Al5InAs3Sb3 (space group P3m1)
functional: r²SCAN
mean atomic volume: 27 A^3/atom

Ni-Sn compound NiSn4 (space group I4/mmm), (001) biaxial strain, ε = -2.4%
functional: MACE-MPA-0 (machine-learned potential)
E_strain: 13.35 meV atom⁻¹
mean in-plane stress σ∥ (positive = tensile): -3.879 GPa

NiBi2 (space group C2/m)
functional: HISS
mean atomic volume: 23 A^3/atom

half-Heusler LuNiSb (space group F-43m)
functional: PET-OMat-S (machine-learned potential)
average lattice thermal conductivity at 300 K: 10.75 W/m-K
orientation-averaged phonon thermal conductivity at 300 K for isotopically pure material: 10.94 W/m-K
lab value: thermal conductivity 5.9 W/(m K) (polycrystal, 300 K, less the electrons' part, laser flash)

Ga2NAs (space group P3m1), (0001) biaxial strain, ε = -1%
functional: HSE
mean atomic volume: 16 A^3/atom

seifertite (SiO2)
functional: mBEEF
mean atomic volume: 8 A^3/atom
lab value: SiO2 (P3221): volume 12.55 Å³/atom (diffraction)

rubidium lithium fluoride RbLi2F3 (space group Immm)
functional: HSE
calculated bandgap energy: 9.3 eV

Cd3Te2Cl2 (space group I213)
functional: PBE0-1/3+SOC
calculated minimum direct band gap: 3.514 eV
arithmetic mean of the Voigt and Reuss shear moduli: 7.27 GPa
aggregate Young's modulus Y (VRH): 19.09 GPa
elastic stiffness coefficient c11: 21.99 GPa
elastic stiffness coefficient c12: 14.55 GPa
elastic stiffness coefficient c44: 11.35 GPa

lutetium cobalt hydride LuCoH6 (space group R-3m), at the lattice parameters of LaCoH6
functional: BLYP
calculated minimum direct band gap: 1.740 eV

palladium telluride Pd8Te (space group I4/mmm), [001] axis strained uniaxially by -1%
functional: GGA-PBEsol
lowest zone-centre optic mode frequency (negative when imaginary): 81.82 cm^-1

Ni4ZnCuAl2 (space group Cmmm)
functional: N12
mean atomic volume: 11 A^3/atom

ordered PdGe0.5Si0.5 (space group Fm-3m)
functional: GGA-PBEsol
mean atomic volume: 15 A^3/atom

Nb-W compound Nb2W (space group I4/mmm)
functional: WC
N(E) within ~0.2 eV of EF: 0.994 states/eV per atom
⟨vF⟩: 5.187 10⁵ m/s

Pd-Au compound PdAu3 (space group Imm2)
functional: GGA-PBEsol
E_form: -0.1 eV per atom
lab value: PdAu3 (alloy, Fm-3m): formation enthalpy -32 kJ/mol (298 K, direct reaction calorimetry)

half-Heusler PdScSb (space group F-43m)
functional: GGA-PBEsol
mean atomic volume: 21 A^3/atom

rubidium yttrium telluride RbYTe2 (space group P63/mmc)
functional: GGA-PBEsol
mean atomic volume: 36 A^3/atom

titanium carbide Ti2C (space group P42/mnm)
functional: HSE
calculated bandgap energy: 0.0 eV

Mo-Pd compound MoPd3 (space group Pmm2)
functional: GGA-PBEsol
lowest zone-centre optic mode frequency (negative when imaginary): 84.74 cm^-1

Cs2ZnPbCl6 (space group Fm-3m)
functional: PET-MAD-S 1.6 (machine-learned potential)
remark: without LO-TO splitting
highest optical phonon frequency at Γ: 291 cm^-1

beta-cristobalite-type GeO2 (space group I-42d), uniaxial [001] strain of +2.4%, laterally clamped
functional: GGA-PBEsol
E_strain: 1.261 meV atom⁻¹
uniaxial tensile stress (negative in compression): 1.196 GPa

cesium cadmium oxide Cs2CdO2 (space group I4/mmm)
functional: MACE-MPA-0 (machine-learned potential)
mean atomic volume: 30 A^3/atom

V-Cu compound VCu3 (space group Pm-3m)
functional: WC
lowest zone-centre optic mode frequency (negative when imaginary): 170.4 cm^-1

calcium arsenide CaAs2 (space group C2/m)
functional: rSCAN
N(E) within ~0.2 eV of EF: 0.245 states/eV per atom

NiFBr (space group P21/m)
functional: BEEF-vdW
largest atomic spin magnetic moment: 1.527 Bohr magnetons

Mg-Hf-Ir-Tl compound MgHfIrTl (space group F-43m), at the lattice parameters of MgHfIrAl
functional: PBEsol+D3(BJ)-ATM
remark: without LO-TO splitting
highest optical phonon frequency at Γ: 327 cm^-1

Al-Zr-Sn compound Al6ZrSn (space group Amm2)
functional: PET-OMat-S (machine-learned potential)
remark: without LO-TO splitting
highest optical phonon frequency at Γ: 310 cm^-1

Sr-Mg-Au compound SrMgAu2 (space group P4/mmm)
functional: GGA-PBEsol
ab-plane ρ × λ: 11.11 10⁻¹⁶ Ω m²
ρ0λ along c: 10.82 10⁻¹⁶ Ω m²
νH: 0.324
vL (polycrystal): 3.132 km/s
transverse elastic wave velocity in the polycrystal: 1.597 km/s
Debye temperature ΘD from the average sound velocity: 190.4 K

cadmium copper silicide CdCuSi (space group F-43m)
functional: GGA-PBEsol
compression modulus: 91 GPa

lithium rubidium sulfide LiRbS (space group P42/mmc)
functional: evGW0@r2SCAN
calculated minimum direct band gap: 3.809 eV

SnPb3C2Ge2 (space group Pmm2)
functional: r²SCAN
remark: without LO-TO splitting
highest optical phonon frequency at Γ: 463 cm^-1

Cd2Si2P3Sb (space group C2)
functional: GW (G0W0@HSE06)
calculated bandgap energy: 1.6 eV

Al3GaAs3Sb (space group Pmm2)
functional: GGA-PBEsol
remark: without LO-TO splitting
highest optical phonon frequency at Γ: 370 cm^-1